Task: estimate the MACE-MPA-0 (machine-learned potential) result for orthorhombic Ir1 Mn1 Pt1 V1 (space group Pmmm, #47).
Answer: softest optical mode frequency at q = 0 (negative if unstable) 96.77 cm⁻¹

Q: What does HSE06 give for monoclinic Mn1 Ni1 P4 (space group P2/m, #10)?
A: The mean atomic volume is 13 Å³ per atom.

Q: What does LDA give for rock-salt CaO (space group Fm-3m, #225)?
A: The mean atomic volume is 13 Å³ per atom.
As measured, it has a volume of 13.92 Å³/atom (300 K, diffraction).

Task: estimate the r2SCAN-L result for ε-Ti2N (space group P42/mnm, #136) (uniaxial strain ∥ [110]: -1.5%).
Answer: mean atomic volume 12 Å³ per atom
When unstrained Ti2N (P42/mnm) is measured, the volume is 12.37 Å³/atom (diffraction).